Relaxed structures from a DFT study of interstitial Fe in HfO2 (Pca21)

They can include metastable forms and reference structures, such as a clean host or a free molecule. Learned potentials proposed many of the starting structures, and made any amorphous part.

A periodic cell (FeHf64O128, charge -1, atomic moments summing to 1.1 μB), relaxed in r2SCAN with forces of up to 0.15 eV/Å left:
193
Lattice="0 10.0601 10.1175 0 10.0601 -10.1175 -10.4923 10.0601 0" pbc="T T T"
O -1.242 10.266 -8.861
O -3.839 14.904 -8.854
O -6.456 15.277 -8.86
O -9.214 19.717 -8.758
O -1.945 12.943 -8.273
O -7.165 17.933 -8.287
Hf -0.215 8.86 -7.57
Hf -2.79 11.225 -7.595
Hf -5.416 13.917 -7.596
Hf -8.053 16.263 -7.578
O -1.428 10.236 -6.317
O -4.042 14.903 -6.325
O -6.661 15.274 -6.329
O -9.309 19.925 -6.279
O -3.323 12.231 -5.776
O -5.946 12.914 -5.799
O -0.714 12.927 -5.757
O -8.57 17.255 -5.76
O -3.333 17.264 -5.782
O -5.95 17.946 -5.767
O -0.719 7.866 -5.739
O -8.593 22.31 -5.744
Hf -5.067 11.238 -5.066
Hf -7.693 13.911 -5.062
Hf -5.076 16.258 -5.053
Hf -7.705 18.953 -5.054
Hf -2.456 8.876 -5.046
Hf -2.456 13.913 -5.049
Hf -10.313 16.247 -5.041
Hf -10.318 21.306 -5.043
O -1.182 5.195 -3.774
O -3.831 9.873 -3.802
O -6.445 10.231 -3.832
O -1.207 10.245 -3.793
O -9.053 14.898 -3.779
O -3.83 14.905 -3.794
O -6.449 15.273 -3.802
O -1.207 15.279 -3.79
O -9.073 19.939 -3.779
O -3.831 19.929 -3.793
O -6.452 20.313 -3.797
O -9.07 24.969 -3.784
O -4.524 12.233 -3.256
O -7.128 12.89 -3.298
O -1.905 12.918 -3.251
O -9.783 17.275 -3.252
O -1.921 17.941 -3.258
O -1.919 7.888 -3.229
O -4.545 17.264 -3.247
O -7.162 17.96 -3.243
O -9.789 22.293 -3.227
O -7.164 22.981 -3.243
Hf -8.059 11.222 -2.594
Hf -0.146 3.814 -2.48
Hf -2.788 6.195 -2.512
Hf -5.425 8.883 -2.52
Hf -0.162 8.897 -2.53
Hf -2.776 11.228 -2.547
Hf -5.423 13.908 -2.527
Hf -0.166 13.925 -2.519
Hf -8.048 16.284 -2.529
Hf -2.797 16.266 -2.526
Hf -5.416 18.953 -2.527
Hf -8.037 21.298 -2.522
O -3.981 9.837 -1.278
O -6.637 10.25 -1.32
O -1.391 10.262 -1.268
O -4.032 14.905 -1.268
O -9.315 14.989 -1.263
O -6.641 15.317 -1.289
O -1.412 15.287 -1.267
O -9.278 19.936 -1.264
O -4.042 19.939 -1.267
O -6.658 20.314 -1.27
O -9.282 24.968 -1.258
O -1.426 5.208 -1.25
O -8.68 12.445 -0.985
O -3.283 12.256 -0.759
O -0.707 2.841 -0.68
O -3.321 7.195 -0.705
O -5.962 7.888 -0.725
O -0.701 7.898 -0.725
O -5.939 12.934 -0.714
O -0.687 12.935 -0.711
O -8.57 17.281 -0.704
O -3.329 17.272 -0.727
O -0.712 17.944 -0.716
O -5.944 17.964 -0.71
O -8.567 22.293 -0.714
O -3.332 22.292 -0.719
O -5.95 22.98 -0.722
O -8.6 27.336 -0.717
Hf -2.443 3.841 0.014
Hf -5.082 6.214 0
Hf -7.725 8.939 0.031
Hf -2.434 8.885 -0.004
Hf -4.931 11.226 0.023
Hf -2.437 13.935 -0.001
Hf -7.725 14.056 0.016
Hf -10.343 16.286 0.016
Hf -5.059 16.282 -0.006
Hf -7.694 18.956 0.003
Hf -2.44 18.971 -0.003
Hf -10.315 21.301 0.001
Hf -5.075 21.297 0
Hf -7.695 23.981 0.001
Hf -10.315 26.337 0.018
Hf -10.169 11.231 0.08
Fe -7.343 11.639 0.157
O -1.219 5.229 1.274
O -3.786 9.864 1.285
O -6.425 10.222 1.255
O -1.193 10.246 1.262
O -9.111 14.914 1.291
O -3.84 14.901 1.26
O -6.465 15.324 1.263
O -1.222 15.27 1.264
O -9.073 19.939 1.255
O -3.844 19.927 1.258
O -6.452 20.312 1.256
O -9.074 24.942 1.265
O -4.542 7.204 1.814
O -1.907 7.877 1.803
O -4.508 12.239 1.823
O -1.91 12.913 1.798
O -9.782 17.274 1.816
O -4.543 17.259 1.812
O -1.933 17.936 1.806
O -7.172 17.965 1.824
O -9.786 22.292 1.813
O -4.539 22.291 1.804
O -7.157 22.976 1.8
O -9.847 12.216 1.894
O -7.158 12.943 1.854
O -9.831 27.241 1.87
Hf -2.801 6.202 2.526
Hf -5.423 8.876 2.549
Hf -0.171 8.887 2.529
Hf -8.115 11.19 2.535
Hf -5.429 13.918 2.534
Hf -0.171 13.918 2.528
Hf -2.803 16.255 2.537
Hf -5.414 18.949 2.525
Hf -8.035 21.297 2.521
Hf -0.197 3.873 2.559
Hf -2.773 11.241 2.552
Hf -8.045 16.284 2.552
O -1.425 5.221 3.802
O -4.039 9.875 3.799
O -6.664 10.241 3.792
O -1.413 10.233 3.787
O -9.293 14.914 3.808
O -4.038 14.899 3.798
O -6.662 15.28 3.792
O -1.417 15.273 3.801
O -9.276 19.926 3.773
O -4.042 19.932 3.787
O -6.656 20.306 3.775
O -9.286 24.945 3.805
O -0.705 7.885 4.338
O -0.719 12.9 4.311
O -8.575 17.263 4.346
O -3.331 17.261 4.34
O -5.947 17.938 4.329
O -8.567 22.286 4.319
O -3.318 12.228 4.357
O -5.941 12.925 4.352
Hf -7.682 18.945 5.046
Hf -10.322 21.287 5.03
Hf -2.453 8.881 5.064
Hf -5.077 11.236 5.064
Hf -7.694 13.917 5.067
Hf -2.437 13.91 5.079
Hf -10.324 16.271 5.078
Hf -5.071 16.261 5.067
O -1.209 10.246 6.304
O -3.817 14.904 6.325
O -6.443 15.276 6.324
O -9.085 19.916 6.291
O -7.158 17.94 6.849
O -9.795 22.298 6.777
O -4.54 12.234 6.871
O -1.909 12.914 6.888
O -9.793 17.265 6.875
O -4.534 17.262 6.873
Hf -0.184 8.899 7.595
Hf -2.785 11.226 7.597
Hf -5.415 13.917 7.592
Hf -8.046 16.283 7.609
O -1.427 10.221 8.826
O -9.281 19.937 8.819
O -4.047 14.906 8.851
O -6.664 15.28 8.851

A periodic cell (FeHf64O128, charge +1, atomic moments summing to 2.9 μB), relaxed in r2SCAN:
193
Lattice="0 10.0601 10.1175 0 10.0601 -10.1175 -10.4923 10.0601 0" pbc="T T T"
O -9.065 19.992 -8.856
O -1.181 10.253 -8.848
O -3.83 14.903 -8.848
O -6.458 15.293 -8.849
O -1.883 12.911 -8.279
O -7.173 17.961 -8.296
Hf -0.195 8.789 -7.552
Hf -2.973 11.23 -7.551
Hf -5.435 13.944 -7.578
Hf -8.039 16.265 -7.586
Fe -0.467 11.516 -7.342
O -1.531 10.166 -6.33
O -4.04 14.913 -6.32
O -6.665 15.29 -6.32
O -9.349 19.969 -6.313
O -0.727 7.854 -5.769
O -3.37 12.251 -5.77
O -5.964 12.924 -5.786
O -0.692 12.897 -5.791
O -8.595 17.287 -5.793
O -3.34 17.272 -5.777
O -5.956 17.948 -5.77
O -8.555 22.303 -5.762
Hf -7.7 13.917 -5.055
Hf -2.456 13.924 -5.058
Hf -2.483 8.862 -5.017
Hf -5.118 11.249 -5.021
Hf -10.32 16.247 -5.046
Hf -5.078 16.266 -5.045
Hf -7.688 18.935 -5.04
Hf -10.269 21.3 -4.894
O -1.207 5.217 -3.793
O -3.835 9.884 -3.783
O -6.461 10.239 -3.781
O -1.202 10.229 -3.773
O -9.076 14.903 -3.791
O -3.825 14.898 -3.795
O -6.455 15.279 -3.789
O -1.216 15.279 -3.804
O -9.044 19.948 -3.764
O -3.827 19.936 -3.79
O -6.44 20.306 -3.782
O -9.077 24.968 -3.791
O -7.152 12.908 -3.268
O -1.895 12.898 -3.279
O -7.157 17.943 -3.252
O -1.919 17.944 -3.252
O -1.917 7.878 -3.234
O -4.543 12.239 -3.229
O -9.783 17.27 -3.249
O -4.54 17.26 -3.247
O -9.746 22.322 -3.182
O -7.149 22.981 -3.248
Hf -0.174 3.855 -2.524
Hf -2.799 6.197 -2.517
Hf -5.423 8.882 -2.509
Hf -0.173 8.876 -2.498
Hf -8.032 11.231 -2.546
Hf -2.799 11.24 -2.513
Hf -5.423 13.923 -2.516
Hf -0.18 13.945 -2.514
Hf -8.038 16.261 -2.525
Hf -2.804 16.268 -2.523
Hf -5.408 18.94 -2.522
Hf -8.003 21.312 -2.485
O -1.416 5.215 -1.265
O -4.043 9.88 -1.256
O -6.666 10.251 -1.254
O -1.421 10.255 -1.256
O -9.289 14.909 -1.261
O -4.044 14.914 -1.263
O -6.676 15.274 -1.256
O -1.416 15.282 -1.271
O -9.282 19.943 -1.255
O -4.03 19.934 -1.268
O -6.648 20.305 -1.255
O -9.283 24.966 -1.264
O -8.573 12.241 -0.771
O -0.718 2.853 -0.732
O -3.333 7.208 -0.714
O -5.954 7.891 -0.708
O -0.715 7.901 -0.712
O -3.334 12.243 -0.72
O -5.963 12.925 -0.715
O -0.71 12.927 -0.72
O -8.584 17.284 -0.733
O -3.334 17.275 -0.719
O -5.961 17.949 -0.717
O -0.71 17.948 -0.722
O -8.562 22.289 -0.685
O -3.333 22.292 -0.71
O -5.961 22.971 -0.728
O -8.574 27.327 -0.714
Hf -10.289 11.229 -0.082
Hf -2.453 3.849 0.003
Hf -5.071 6.205 0.001
Hf -7.699 8.889 0.017
Hf -2.464 8.9 0.012
Hf -5.079 11.245 0.01
Hf -7.706 13.912 0.012
Hf -2.454 13.919 0.01
Hf -10.31 16.295 -0.016
Hf -5.083 16.271 0.008
Hf -2.452 18.942 0.003
Hf -7.708 18.961 0.008
Hf -10.327 21.303 0.009
Hf -5.089 21.288 -0.014
Hf -7.698 23.981 0.013
Hf -10.319 26.322 -0.004
O -1.231 5.27 1.241
O -3.838 9.879 1.27
O -6.447 10.257 1.279
O -1.216 10.259 1.267
O -3.836 14.906 1.265
O -9.074 14.964 1.262
O -6.458 15.285 1.266
O -1.21 15.282 1.259
O -9.089 19.939 1.269
O -3.866 19.911 1.262
O -6.469 20.323 1.268
O -9.08 24.966 1.263
O -9.674 12.403 1.673
O -4.554 7.208 1.813
O -1.935 7.908 1.823
O -4.536 12.242 1.81
O -7.141 12.922 1.808
O -1.921 12.925 1.812
O -9.8 17.273 1.818
O -4.554 17.259 1.818
O -1.927 17.932 1.796
O -7.179 17.961 1.805
O -9.798 22.298 1.817
O -4.578 22.325 1.777
O -7.176 23 1.825
O -9.776 27.317 1.791
Hf -0.16 4.043 2.502
Hf -2.822 6.234 2.532
Hf -5.421 8.892 2.542
Hf -0.182 8.898 2.536
Hf -7.999 11.247 2.546
Hf -2.801 11.243 2.537
Hf -5.414 13.923 2.533
Hf -0.177 13.923 2.534
Hf -8.028 16.292 2.543
Hf -2.809 16.253 2.535
Hf -5.448 18.939 2.535
Hf -8.052 21.305 2.537
O -1.412 5.236 3.784
O -4.05 9.882 3.799
O -6.677 10.242 3.803
O -1.426 10.256 3.797
O -9.283 14.932 3.801
O -4.042 14.908 3.797
O -6.664 15.28 3.797
O -1.422 15.278 3.792
O -9.304 19.944 3.793
O -4.125 19.95 3.816
O -6.699 20.309 3.805
O -9.283 24.971 3.793
O -3.331 12.238 4.346
O -5.948 12.919 4.339
O -0.71 12.925 4.341
O -8.584 17.277 4.343
O -3.348 17.273 4.331
O -5.976 17.937 4.334
O -8.586 22.301 4.346
O -0.711 7.898 4.351
Hf -2.457 8.897 5.061
Hf -5.073 11.242 5.074
Hf -7.687 13.924 5.073
Hf -2.454 13.919 5.065
Hf -10.317 16.293 5.085
Hf -5.081 16.267 5.066
Hf -7.71 18.951 5.067
Hf -10.33 21.3 5.065
O -1.215 10.249 6.325
O -3.833 14.907 6.327
O -6.451 15.282 6.329
O -9.087 19.931 6.318
O -4.534 12.235 6.877
O -1.918 12.919 6.867
O -9.786 17.261 6.88
O -4.537 17.273 6.867
O -7.164 17.947 6.876
O -9.79 22.289 6.875
Hf -0.183 8.882 7.582
Hf -2.793 11.239 7.594
Hf -5.414 13.921 7.596
Hf -8.032 16.266 7.601
O -9.276 19.92 8.835
O -1.402 10.252 8.855
O -4.034 14.9 8.858
O -6.654 15.281 8.858

A periodic cell (FeHf64O128, charge +3, atomic moments summing to 1 μB), relaxed in r2SCAN:
193
Lattice="0 10.0601 10.1175 0 10.0601 -10.1175 -10.4923 10.0601 0" pbc="T T T"
O -1.068 10.157 -8.808
O -3.829 14.912 -8.849
O -6.447 15.3 -8.843
O -1.923 12.888 -8.33
O -7.133 17.96 -8.305
Hf -5.422 13.92 -7.577
Hf -8.029 16.262 -7.574
Hf -2.811 11.254 -7.535
Hf -0.274 8.774 -7.449
O -9.357 19.982 -6.393
O -1.488 10.209 -6.27
O -4.048 14.91 -6.314
O -6.675 15.286 -6.316
O -3.365 12.235 -5.759
O -5.965 12.922 -5.77
O -0.762 12.902 -5.782
O -8.633 17.299 -5.818
O -3.35 17.28 -5.79
O -5.966 17.93 -5.792
O -0.769 7.84 -5.723
O -8.67 22.341 -5.627
Hf -7.698 13.91 -5.05
Hf -2.525 8.861 -5.007
Hf -5.101 11.239 -5.039
Hf -2.471 13.922 -5.042
Hf -10.322 16.223 -5.026
Hf -5.081 16.261 -5.048
Hf -7.704 18.92 -5.042
Hf -10.412 21.298 -5.006
O -1.212 5.214 -3.777
O -3.868 9.869 -3.776
O -6.482 10.246 -3.751
O -1.247 10.23 -3.768
O -9.082 14.903 -3.786
O -3.86 14.886 -3.776
O -6.457 15.266 -3.794
O -1.234 15.273 -3.781
O -9.105 19.924 -3.83
O -3.846 19.933 -3.785
O -6.467 20.307 -3.808
O -9.098 24.954 -3.782
O -1.908 12.9 -3.268
O -9.778 17.266 -3.251
O -7.158 17.945 -3.272
O -7.156 22.976 -3.26
O -1.928 7.886 -3.215
O -4.54 12.225 -3.224
O -7.156 12.909 -3.239
O -4.543 17.261 -3.246
O -1.933 17.941 -3.242
O -9.825 22.26 -3.195
Hf -8.094 11.211 -2.632
Hf -2.767 11.221 -2.55
Hf -5.407 13.916 -2.554
Hf -0.188 3.857 -2.517
Hf -2.791 6.199 -2.505
Hf -5.412 8.859 -2.525
Hf -0.166 8.889 -2.519
Hf -0.176 13.905 -2.506
Hf -8.045 16.291 -2.539
Hf -2.809 16.264 -2.522
Hf -5.41 18.96 -2.52
Hf -8.046 21.29 -2.532
O -1.409 5.215 -1.255
O -4.005 9.85 -1.26
O -9.28 14.921 -1.261
O -6.623 15.283 -1.288
O -1.413 15.294 -1.257
O -9.266 19.919 -1.273
O -6.654 20.312 -1.27
O -9.283 24.961 -1.261
O -6.81 10.296 -1.2
O -1.396 10.256 -1.247
O -4.055 14.877 -1.243
O -4.041 19.93 -1.249
O -3.234 12.293 -0.778
O -8.596 27.305 -0.767
O -0.676 2.862 -0.712
O -3.321 7.204 -0.714
O -5.951 7.892 -0.738
O -0.675 7.884 -0.723
O -8.56 12.33 -0.744
O -0.674 12.945 -0.691
O -8.551 17.243 -0.71
O -3.325 17.257 -0.71
O -5.945 17.943 -0.728
O -0.721 17.94 -0.726
O -8.552 22.295 -0.726
O -3.334 22.311 -0.729
O -5.945 22.987 -0.706
O -6.031 12.777 -0.607
Hf -2.454 3.855 0.013
Hf -5.054 6.19 0.007
Hf -7.681 8.729 0.03
Hf -2.389 8.857 0.019
Hf -2.403 13.963 0.02
Hf -7.729 14.134 -0.028
Hf -10.329 16.279 0.025
Hf -5.046 16.293 0.01
Hf -2.442 18.94 0.021
Hf -7.682 18.951 0.005
Hf -10.291 21.299 0.008
Hf -5.063 21.302 0.019
Hf -7.698 23.978 0.013
Hf -10.328 26.323 -0.011
Hf -10.367 11.245 0.051
Hf -4.739 11.248 0.061
Fe -7.269 11.465 0.237
O -8.629 10.29 1.075
O -6.169 10.221 1.177
O -1.207 5.211 1.274
O -3.644 9.926 1.302
O -1.121 10.245 1.295
O -9.065 14.929 1.287
O -3.815 14.911 1.278
O -6.453 15.239 1.263
O -1.185 15.304 1.286
O -9.027 19.95 1.264
O -3.773 19.956 1.288
O -6.419 20.298 1.274
O -9.073 25.015 1.275
O -7.21 12.776 1.627
O -9.71 27.476 1.71
O -4.513 7.235 1.784
O -1.878 7.863 1.803
O -4.445 12.286 1.825
O -1.881 12.929 1.801
O -9.771 17.271 1.81
O -4.543 17.261 1.816
O -7.152 17.938 1.814
O -1.94 17.911 1.836
O -9.753 22.315 1.81
O -4.543 22.3 1.828
O -7.158 22.991 1.817
O -9.825 12.264 1.889
Hf -2.79 6.209 2.54
Hf -0.145 8.884 2.548
Hf -5.379 13.931 2.534
Hf -0.158 13.911 2.54
Hf -5.413 18.946 2.547
Hf -8.026 21.302 2.543
Hf -0.203 3.871 2.561
Hf -5.369 8.872 2.569
Hf -2.703 11.269 2.605
Hf -2.806 16.242 2.558
Hf -8.049 16.301 2.573
Hf -8.1 11.351 2.816
O -1.435 5.22 3.811
O -4.046 9.897 3.809
O -6.695 10.199 3.777
O -1.405 10.233 3.833
O -9.294 14.901 3.811
O -4.062 14.873 3.802
O -6.654 15.261 3.789
O -1.422 15.265 3.815
O -9.28 19.936 3.793
O -4.076 19.931 3.822
O -6.669 20.305 3.818
O -9.282 24.971 3.799
O -6.078 12.82 4.19
O -0.73 12.892 4.322
O -3.359 17.243 4.345
O -5.972 17.933 4.343
O -0.714 7.88 4.351
O -3.352 12.251 4.372
O -8.589 17.259 4.353
O -8.585 22.287 4.367
Hf -2.454 8.871 5.09
Hf -5.08 11.236 5.074
Hf -2.452 13.914 5.095
Hf -7.699 13.97 5.105
Hf -10.35 16.265 5.086
Hf -5.083 16.263 5.068
Hf -7.701 18.934 5.061
Hf -10.337 21.281 5.058
O -3.838 14.918 6.33
O -6.462 15.273 6.322
O -9.104 19.91 6.301
O -1.22 10.254 6.356
O -4.546 12.246 6.851
O -1.915 12.919 6.886
O -9.795 17.263 6.876
O -4.541 17.284 6.86
O -7.161 17.946 6.878
O -9.792 22.3 6.867
Hf -0.187 8.886 7.613
Hf -2.802 11.229 7.605
Hf -5.418 13.91 7.618
Hf -8.052 16.251 7.58
O -9.36 19.989 8.846
O -1.45 10.264 8.901
O -4.035 14.907 8.858
O -6.662 15.284 8.855

A periodic cell (FeHf64O128, charge +6, atomic moments summing to 3.7 μB), relaxed in r2SCAN:
193
Lattice="0 10.0601 10.1175 0 10.0601 -10.1175 -10.4923 10.0601 0" pbc="T T T"
O -1.033 10.142 -8.79
O -3.824 14.912 -8.843
O -6.449 15.311 -8.84
O -1.927 12.855 -8.339
O -7.106 18.006 -8.293
Hf -5.414 13.966 -7.559
Hf -8.017 16.27 -7.567
Hf -2.797 11.219 -7.502
Hf -0.252 8.76 -7.425
O -9.339 20.028 -6.422
O -1.477 10.194 -6.255
O -4.033 14.914 -6.305
O -6.665 15.288 -6.316
O -6.686 20.216 -6.334
O -3.365 12.23 -5.755
O -5.958 12.925 -5.766
O -0.765 12.895 -5.793
O -8.644 17.318 -5.842
O -3.347 17.291 -5.801
O -5.954 17.915 -5.793
O -0.76 7.83 -5.709
O -8.697 22.362 -5.551
Hf -2.516 8.844 -4.993
Hf -5.096 11.238 -5.024
Hf -7.692 13.908 -5.042
Hf -2.455 13.916 -5.039
Hf -10.312 16.218 -5.008
Hf -5.061 16.264 -5.038
Hf -7.7 18.901 -5.018
Hf -10.429 21.297 -4.987
O -1.206 5.213 -3.768
O -3.861 9.862 -3.773
O -1.244 10.215 -3.761
O -9.073 14.897 -3.773
O -3.847 14.884 -3.773
O -6.448 15.268 -3.8
O -1.229 15.268 -3.772
O -9.103 19.917 -3.839
O -3.845 19.934 -3.783
O -6.463 20.304 -3.801
O -9.096 24.944 -3.777
O -6.473 10.244 -3.714
O -1.885 12.887 -3.283
O -7.14 17.932 -3.271
O -7.129 22.969 -3.273
O -1.913 7.879 -3.202
O -4.525 12.224 -3.212
O -7.141 12.908 -3.214
O -9.754 17.262 -3.246
O -4.524 17.257 -3.244
O -1.921 17.938 -3.24
O -9.823 22.24 -3.164
Hf -8.099 11.204 -2.649
Hf -2.74 11.21 -2.57
Hf -5.369 13.944 -2.59
Hf -0.184 3.863 -2.514
Hf -2.776 6.193 -2.503
Hf -5.387 8.836 -2.527
Hf -0.149 8.883 -2.519
Hf -0.161 13.896 -2.501
Hf -8.032 16.287 -2.53
Hf -2.79 16.267 -2.512
Hf -5.397 18.953 -2.516
Hf -8.034 21.284 -2.534
O -3.975 9.846 -1.259
O -6.602 15.244 -1.289
O -1.39 15.295 -1.251
O -9.245 19.907 -1.272
O -6.638 20.31 -1.26
O -9.262 24.948 -1.256
O -1.399 5.214 -1.247
O -1.375 10.256 -1.241
O -9.276 14.91 -1.249
O -4.043 14.864 -1.235
O -4.025 19.92 -1.249
O -6.845 10.316 -1.149
O -3.187 12.323 -0.801
O -8.593 27.28 -0.791
O -0.661 2.862 -0.703
O -3.323 7.209 -0.713
O -5.961 7.928 -0.707
O -0.657 7.88 -0.719
O -8.524 12.308 -0.711
O -0.657 12.944 -0.679
O -8.534 17.22 -0.694
O -3.312 17.252 -0.704
O -5.938 17.93 -0.731
O -0.716 17.932 -0.73
O -8.545 22.298 -0.727
O -3.339 22.315 -0.734
O -5.948 22.982 -0.705
O -6.024 12.684 -0.542
Hf -2.453 3.858 0.008
Hf -5.04 6.191 0.012
Hf -7.717 8.664 0.045
Hf -2.356 8.836 0.019
Hf -2.37 13.99 0.037
Hf -7.75 14.174 -0.022
Hf -10.324 16.282 0.044
Hf -5.026 16.293 0.015
Hf -7.67 18.941 0.006
Hf -2.427 18.931 0.034
Hf -10.274 21.289 -0.001
Hf -5.061 21.284 0
Hf -7.693 23.989 -0.005
Hf -10.318 26.32 -0.019
Hf -10.387 11.245 0.062
Hf -4.583 11.255 0.073
Fe -7.222 11.457 0.238
O -8.531 10.397 1.04
O -6.14 10.355 1.192
O -1.202 5.199 1.281
O -3.63 9.918 1.321
O -1.106 10.26 1.311
O -9.053 14.94 1.301
O -3.786 14.923 1.29
O -6.435 15.2 1.264
O -1.157 15.317 1.299
O -9.024 19.938 1.268
O -3.758 19.969 1.292
O -6.406 20.299 1.289
O -9.057 25.025 1.285
O -7.251 12.732 1.559
O -9.642 27.544 1.647
O -4.502 7.23 1.791
O -1.86 7.858 1.797
O -4.39 12.314 1.822
O -1.84 12.929 1.81
O -9.763 17.268 1.829
O -4.528 17.258 1.82
O -7.136 17.932 1.816
O -1.914 17.908 1.844
O -9.708 22.332 1.812
O -4.536 22.33 1.818
O -7.133 22.969 1.814
O -9.814 12.27 1.909
Hf -2.773 6.209 2.546
Hf -0.195 3.883 2.578
Hf -5.337 8.846 2.608
Hf -0.137 8.881 2.558
Hf -2.67 11.278 2.644
Hf -0.141 13.929 2.559
Hf -5.332 13.954 2.55
Hf -8.036 16.311 2.594
Hf -2.785 16.253 2.571
Hf -5.4 18.938 2.557
Hf -8.013 21.261 2.558
Hf -8.045 11.408 2.956
O -1.426 5.217 3.815
O -4.034 9.909 3.82
O -9.281 14.895 3.818
O -4.048 14.87 3.817
O -6.624 15.253 3.797
O -1.405 15.261 3.825
O -9.269 19.933 3.796
O -4.068 19.928 3.829
O -6.659 20.3 3.841
O -9.262 24.982 3.809
O -1.391 10.225 3.855
O -6.179 12.734 4.069
O -0.729 12.88 4.319
O -5.963 17.93 4.348
O -0.709 7.877 4.353
O -3.374 12.27 4.373
O -8.575 17.243 4.373
O -3.352 17.237 4.351
O -8.578 22.283 4.372
Hf -2.445 8.864 5.105
Hf -5.074 11.227 5.084
Hf -2.443 13.917 5.106
Hf -7.691 13.995 5.124
Hf -10.351 16.265 5.094
Hf -5.073 16.263 5.076
Hf -7.691 18.922 5.079
Hf -10.333 21.274 5.065
O -3.831 14.913 6.341
O -6.454 15.271 6.33
O -9.104 19.904 6.306
O -1.212 10.254 6.37
O -4.534 12.251 6.839
O -1.899 12.914 6.889
O -9.784 17.259 6.876
O -4.528 17.275 6.866
O -7.145 17.944 6.895
O -9.78 22.301 6.881
Hf -0.182 8.876 7.622
Hf -2.79 11.22 7.608
Hf -5.399 13.911 7.628
Hf -8.045 16.242 7.567
O -1.447 10.266 8.918
O -4.021 14.907 8.87
O -6.644 15.296 8.859
O -9.36 19.984 8.87

A periodic cell (FeHf32O64, charge +2), relaxed in r2SCAN:
97
Lattice="10.4923 0 0 5.2462 -10.0601 0 5.2462 0 -10.1175" pbc="T T T"
Hf 10.651 -8.876 -10.094
Hf 16.21 -8.894 -10.081
Hf 13.355 -1.218 -10.116
Fe 13.739 -8.653 -9.896
O 12.349 -9.856 -9.057
O 14.827 -9.936 -8.939
O 11.886 -5.201 -8.852
O 17.152 -5.184 -8.857
O 14.522 -4.861 -8.865
O 9.275 -4.824 -8.858
O 20.006 -9.998 -8.826
O 12.151 -0.116 -8.841
O 13.786 -7.282 -8.446
O 8.592 -7.225 -8.365
O 6.008 -2.756 -8.417
O 11.207 -2.83 -8.352
O 11.168 -7.85 -8.261
O 16.523 -7.84 -8.309
O 8.58 -2.176 -8.333
O 13.826 -2.242 -8.305
Hf 10.281 -6.197 -7.583
Hf 15.573 -6.204 -7.61
Hf 7.694 -3.853 -7.594
Hf 12.904 -3.869 -7.565
Hf 10.34 -1.198 -7.571
Hf 18.249 -8.842 -7.5
Hf 5.001 -1.307 -7.462
Hf 12.886 -8.771 -7.372
O 6.387 -0.158 -6.402
O 9.014 -9.935 -6.273
O 14.274 -9.915 -6.345
O 6.418 -5.24 -6.336
O 11.665 -5.233 -6.317
O 9.029 -4.852 -6.318
O 14.305 -4.865 -6.339
O 11.651 -0.179 -6.33
O 14.908 -7.282 -5.915
O 7.1 -7.885 -5.756
O 9.7 -7.252 -5.82
O 12.349 -2.87 -5.798
O 7.076 -2.839 -5.841
O 9.734 -2.212 -5.812
O 12.303 -7.857 -5.654
O 4.459 -2.235 -5.73
Hf 15.85 -8.894 -5.085
Hf 8.008 -1.21 -5.074
Hf 10.575 -8.907 -5.026
Hf 8.012 -6.212 -5.043
Hf 13.263 -6.176 -5.033
Hf 5.397 -3.905 -5.044
Hf 10.614 -3.873 -5.05
Hf 13.21 -1.219 -5.021
O 9.224 -9.898 -3.768
O 14.485 -9.883 -3.815
O 11.856 -5.255 -3.788
O 6.635 -5.214 -3.799
O 9.26 -4.877 -3.795
O 14.495 -4.858 -3.806
O 6.609 -0.216 -3.848
O 11.84 -0.208 -3.82
O 5.916 -7.885 -3.295
O 8.563 -7.235 -3.267
O 13.823 -7.221 -3.287
O 5.935 -2.858 -3.266
O 11.178 -2.862 -3.281
O 8.553 -2.19 -3.297
O 11.153 -7.941 -3.213
O 3.297 -2.192 -3.233
Hf 7.629 -8.917 -2.605
Hf 12.949 -8.918 -2.584
Hf 5.052 -6.22 -2.522
Hf 10.299 -6.247 -2.537
Hf 12.906 -3.883 -2.549
Hf 7.683 -3.845 -2.54
Hf 5.064 -1.197 -2.54
Hf 10.299 -1.174 -2.539
O 8.956 -9.869 -1.251
O 14.309 -9.865 -1.257
O 11.665 -5.264 -1.262
O 6.44 -5.194 -1.281
O 9.085 -4.864 -1.292
O 3.815 -4.839 -1.283
O 1.146 -0.175 -1.285
O 6.49 -0.239 -1.292
O 7.142 -7.786 -0.814
O 12.494 -7.841 -0.811
O 12.386 -2.904 -0.771
O 4.541 -2.186 -0.762
O 9.783 -2.217 -0.78
O 4.574 -7.181 -0.723
O 7.177 -2.876 -0.724
O 9.719 -7.334 -0.641
Hf 13.303 -6.174 -0.008
Hf 7.99 -6.059 -0.027
Hf 10.66 -3.873 -0.022
Hf 5.41 -3.846 -0.009
Hf 2.808 -1.303 -0.015
